r2SCAN+rVV10 predicts that Nb8Fe (Fmmm, #69) (at 8 gigapascals) has a density of electronic states g(E) within roughly 0.2 eV on either side of the Fermi level of 0.907 states/eV per atom.

PBEsol+DMFT gives Mn2NiIn3 (P4/mmm, #123) (biaxially strained by +2% in the (110) plane) a largest paramagnetic-state d-shell local moment at long times of 3.299 Bohr magnetons and a largest instantaneous d-shell moment m_inst of 3.487 Bohr magnetons.

DFT-PBEsol gives MnFe3Se4 (P-42m, #111) a lattice parameter a of 5.330 angstrom, a c lattice constant of 5.297 angstrom, a ρ_calc of 5.941 g cm⁻³ and a ⟨dNN⟩ of 2.329 angstrom.

PBEsol+U predicts that BaMgAg2V2O8 (P-3) has a theoretical lowest direct bandgap of 3.048 eV.

GFN1-xTB (tight binding) gives B5N3As2 (Cm, #8) (biaxially strained by +1% in the (001) plane) a strain-induced change in total energy of 2.829 meV per atom and an average in-plane stress (tensile positive) of 5.163 GPa.

ωB97X predicts that RbYbSe2 (P63/mmc, #194) (at the lattice parameters of KYbSe2) (remark: 4f levels left out) has a theoretical lowest direct bandgap of 8.195 eV.

DFT-PBEsol predicts that CoFeAs (F-43m, #216) (remark: doubtful: the cell is unstable against strain in DFT) has a bulk modulus B of 190 GPa.

v2-sregTM predicts that LaSc3Co4Ge2Si2 (I4mm, #107) (biaxially strained by -3% in the (001) plane) (remark: doubtful: the gap is so narrow that the bands may be crossed or inverted) has a theoretical bandgap of 0.1 eV.

GFN1-xTB (tight binding) predicts that Mo2S3 (P21/m) (+0.5% uniaxial strain along [010]) (remark: doubtful: it relaxed to a cell whose proportions differ from the given one's by over 8%) has a volume per atom of 19 Å3/atom. Experimentally, unstrained Mo2S3 (P21/m) has a volume of 16.48 Å³/atom (diffraction).

hybrid DFT (HSE06) gives Sc4AgNi2Mg (R-3m, #166) a volume per atom of 18 Å3/atom.

AM05 gives AlGaSnBi2 (P42/mmc, #131) a density of electronic states g(E) within roughly 0.4 eV on either side of the Fermi level of 0.501 states/eV per atom.

SOGGA11 gives ZrTi2Nb6 (C2/m, #12) (remark: doubtful: it relaxed to a cell whose proportions differ from the given one's by over 8%) a theoretical bandgap of 0.0 eV.

DFT-PBEsol gives LiLuO2 (I41/amd, #141) a directionally averaged hole effective mass (harmonic mean) of 0.893 m_e.

DFT (r2SCAN) predicts that CaGa2SiO6 (Cc, #9) has a volume per atom of 11 Å3/atom.

DFT (r2SCAN) gives TiSnSSe3 (Cm) a theoretical bandgap of 0.0 eV.

DFT-PBEsol predicts that Sc3HfCo4 (Pmmm, #47) (without spin polarization) has a volume per atom of 15 Å3/atom.